First-principles data

Compound & Symmetry & Case & Functional & Remark & Result & experiment \\
\hline
ordered MgGe0.5Si0.5As2 & I-4 & - & evGW@r2SCAN & - & calculated direct gap Eg,dir 1.987 eV & - \\
HfTi2GeC4 & P3m1 & on the lattice of HfTi2SiC4 & DFT-PBEsol & - & calculated band gap Eg 0.61 eV & - \\
Ni-Ga-Al compound Ni2Ga2Al & P-3m1 & +0.5% (0001) biaxial strain & DFT-r2SCAN & without LO-TO splitting & highest-frequency Γ mode without LO–TO splitting 353 cm^-1 & - \\
W-Ru-Cu compound WRuCu2 & Ama2 & - & DFT-r2SCAN & - & electron-phonon resistivity at 300 K 41.0 μΩ cm & - \\
Sr-Pd-In compound Sr2Pd3In & R-3m & same cell size and shape as Ca2Pd3In & DFT-r2SCAN & - & average nearest-neighbor distance 2.858 Å; mean bond length between the Sr site and its 16 nearest neighbours 3.300 Å & - \\
Ga2SnI6 (gallium tin iodide) & R3 & - & SCAN+rVV10 & - & calculated band gap Eg 2.12 eV & - \\
anticotunnite Li2O & - & +0.8% [100] uniaxial strain & PET-OMAD-S (machine-learned potential) & - & strain energy 0.260 meV/atom; σ_uniaxial (tensile > 0) 1.374 GPa & - \\
SrCdCu4O6 (strontium cadmium copper oxide) & Pmm2 & +2.4% (001) biaxial strain & DFT-PBEsol & - & atomic volume 12.7 Å3/atom & - \\
ordered LaAs0.5Sb0.5 & P4/mmm & - & DFT-HSE06 & - & formation energy from the elements -1.62 eV/atom & - \\
Nb-W compound Nb6W & C2/m & - & MACE-MPA-0 (machine-learned potential) & without LO-TO splitting & highest-frequency Γ mode without LO–TO splitting 220 cm^-1 & - \\
Pt-Ir-Ni-Al compound PtIrNi2Al4 & Pmm2 & - & DFT-r2SCAN & doubtful: the k-mesh, or the interpolation on it, may be too coarse & average DOS within approximately ±0.2 eV of the Fermi level 0.328 states/eV per atom & - \\
ordered Sr0.8Ba0.2O & I4/mmm & - & DFT-PBEsol & without LO-TO splitting & highest-frequency Γ mode without LO–TO splitting 438 cm^-1 & - \\
CdZn3TeSe3 & Pm & - & MACE-MPA-0 (machine-learned potential) & - & compression modulus 48 GPa & - \\
AlSiCN & P3m1 & +2.4% biaxial strain in the (0001) plane, other dimensions held & DFT-r2SCAN & - & minimum optical phonon frequency ω_min at the Γ point (imaginary modes negative) 259.3 cm^-1; mean electronic dielectric constant ε∞ 5.456; directionally averaged long-wavelength refractive index 2.336; birefringence (ne − no) -0.027 & - \\
CsCl-type CoGa & - & (111) in-plane biaxial strain of +3%, no out-of-plane cell relaxation & MACE-MPA-0 (machine-learned potential) & - & strain energy 25.01 meV/atom; mean in-plane stress σ∥ (positive = tensile) 10.13 GPa & - \\
Fr2AgGaF6 & Fm-3m & +0.75% biaxial strain in the (111) plane & HSE06+BSE & - & binding energy Eb of the lowest-energy direct exciton 2.261 eV & - \\
Ba4Mg & I4/m & - & DFT-PBEsol & - & minimum optical phonon frequency ω_min at the Γ point (imaginary modes negative) 45.04 cm^-1 & - \\
MgLu2TiO6 (magnesium lutetium titanium oxide) & R-3 & - & DFT-r2SCAN & without LO-TO splitting & highest-frequency Γ mode without LO–TO splitting 725 cm^-1 & - \\
BaSrHgAs2 (barium strontium mercury arsenide) & Cmc21 & - & r2SCAN0+SOC & - & atomic volume 30.1 Å3/atom & - \\
Ge2O8SnZn2 & C2/m & - & DFT-HSE06 & - & calculated band gap Eg 3.72 eV & - \\
Ba2AuN (barium gold nitride) & R3m & - & rMGGAC & - & me* 0.39 mₑ & - \\
spinel N4Si3 & - & +0.8% [001] uniaxial strain & DFT-r2SCAN & - & atomic volume 8.3 Å3/atom & unstrained N4Si3 (P63/m): volume 10.40 Å³/atom (295 K, diffraction) \\
β-Si2W & - & -0.8% [11-20] uniaxial strain & M06-HF & - & calculated direct gap Eg,dir 5.815 eV & - \\
CuFSrTe & P4/nmm & +2.4% strain along [100], no Poisson relaxation & rev-vdW-DF2 & - & strain energy 3.609 meV/atom; σ_uniaxial (tensile > 0) 2.334 GPa & - \\